rVV10 predicts that tistarite (titanium(III) oxide) (+0.5% uniaxial strain along [0001]) has a volume of 10.7 Å³/atom. As measured, unstrained Ti2O3 (R-3c) has a volume of 10.44 Å³/atom (diffraction).
SevenNet-0 (machine-learned potential) gives Zr₂NSe [P4/mmm] a bulk modulus of 189 GPa.
LDA predicts that In₃GaAs₃Sb [Amm2] has an elastic Debye temperature of 241.1 K.
PBE+U gives CoVO₂F₄ [P3₁] a largest spin moment on one atom of 3.000 μB.
PET-OMAD-S (machine-learned potential) predicts that Sn₄SSe₄Te₃ [Pm] (remark: doubtful: it includes the strain energy of another functional's geometry) has an energy of formation of -0.14 eV/atom.
PBE predicts that Zr₇C₃N₄ [C2/m] (-0.8% biaxial strain in the (001) plane) has a lattice constant a of 14.22 Å, a lattice constant b of 3.260 Å, a lattice constant c of 8.069 Å, a density of 6.987 g/cm³, a mean distance to the nearest neighbour of 2.300 Å and a shortest distance from N to its first shell of neighbours of 2.303 Å.
HSE06 predicts that Sr₂CaTi₃O₉ [P4/mmm] has a theoretical band gap of 3.33 eV.
MACE-MPA-0 (machine-learned potential) gives Pb₅Zr₃Ti₂O₁₅ (PZT 60/40) [R3m] a volume of 14.4 Å³/atom.
PBE predicts that zinc-blende aluminum phosphide (+1.6% biaxial strain in the (001) plane, other dimensions held) (remark: without LO-TO splitting) has a top optical phonon of 412 cm-1. Experimentally, unstrained AlP (zincblende, F-43m) has a zone-centre TO phonon of 54.5 meV.
PET-MAD-S 1.6 (machine-learned potential) predicts that ordered In₀.₇₅Ga₀.₂₅Se [I422] (-1.2% biaxial strain in the (110) plane) has a volume of 26.8 Å³/atom.
LDA gives Cu2NiSn [F-43m] an energy of formation of -0.07 eV/atom. As measured, Cu2NiSn (alloy, Fm-3m) has a formation enthalpy of -56.39 kJ/mol (298 K, tin solution drop calorimetry).
PBE gives ZnIn₆GeN₈ [P3m1] (+1.12% shear strain between [1-100] and [0001]) an energy relative to the unstrained cell of 0.298 meV/atom and a shear stress of 0.576 GPa.
r2SCAN predicts that YLaAl₂O₆ [P3̄m1] has a density of 4.979 g/cm³, a mean distance to the nearest neighbour of 1.944 Å, a lattice constant a of 3.578 Å, a lattice constant c of 11.37 Å and a mean distance from the La site to its 6 nearest neighbours of 2.367 Å.
LDA gives Ru₂Rh [C2/c] (+1.2% uniaxial strain along [001]) a volume of 13.1 Å³/atom.
revPBE predicts that ZrNbTi₂O₈ [C222] has a largest spin moment on one atom of 0.201 μB.
rev-vdW-DF2 predicts that CrVTe₄ [P2/m] (+1.8% shear strain between [010] and [001]) has a net moment of 0.60 μB/atom.
PBE+D3(BJ) gives CdSnPAs [R3m] (remark: doubtful) a density of states within about 0.2 eV of the Fermi level of 0.080 states/eV per atom.
LDA predicts that In₃GaNAs₃ [Pm] (remark: without LO-TO splitting) has a top optical phonon of 496 cm-1.
SCAN predicts that Mn₂Co₃Ni₃ [P4mm] has a net moment of 1.79 μB/atom.
MACE-MPA-0 (machine-learned potential) gives InNa₃Se₂ [Pmmm] (remark: without LO-TO splitting) a top optical phonon of 260 cm-1.
LDA predicts that LiAsO2 [P4mm] has a mean electron mass of 0.46 m_e.
PBEsol+D3(BJ) predicts that In₂AlAsSb₂ [P3m1] has a volume of 29.4 Å³/atom.
CHGNet 0.3.0 (machine-learned potential) gives Pb₄Mg₄S₇Se [Cm] (+0.5% biaxial strain in the (100) plane) (remark: doubtful: it relaxed to a cell whose proportions differ from the given one's by over 8%) an energy relative to the unstrained cell of 0.058 meV/atom and a mean in-plane stress, positive in tension of 0.072 GPa.
PBE predicts that Li₃Co₄O₄F₃ [I4/mmm] (-1% biaxial strain in the (001) plane) has a lattice constant a of 2.931 Å, a lattice constant c of 29.66 Å, a density of 4.921 g/cm³, a mean distance to the nearest neighbour of 2.050 Å, a shortest distance from Co to its first shell of neighbours of 2.084 Å and a longest distance from Co to its first shell of neighbours of 2.314 Å.
PBE gives Mg₃Sn [P6₃/mmc] (remark: doubtful: it includes the strain energy of another functional's geometry) an energy of formation of -0.11 eV/atom.
PBE predicts that Li₂SnMoO₆ [R3] has a hole mass (harmonic mean over directions) of 1.725 m_e.
LDA gives AgCuPtSn [F4̄3m] an energy of formation of -0.13 eV/atom.
PBEsol predicts that Ca₃Ag₃PSb₂ [P6̄] has a bulk modulus of 66 GPa.
PBE gives Hf₂TiN₃ [C2/m] (+2.4% uniaxial strain along [001]) a longest distance from Hf to its first shell of neighbours of 2.292 Å and a mean transverse strain of -0.621 %.
r2SCAN gives Pb3Si5 [Pmm2] (+0.5% uniaxial strain along [100]) a lattice constant a of 4.079 Å, a lattice constant b of 4.240 Å, a lattice constant c of 12.45 Å, a density of 5.878 g/cm³, a mean distance to the nearest neighbour of 2.506 Å and a shortest distance from Si to its first shell of neighbours of 2.403 Å.
revTPSS predicts that Tl₃TaSe₄ (thallium tantalum selenide) [I4̄3m] has a theoretical band gap of 2.22 eV.
PBEsol predicts that ZrMoN₂ [P3̄m1] (+3% biaxial strain in the (11-20) plane) has a strain normal to the (11-20) plane of -2.032 %.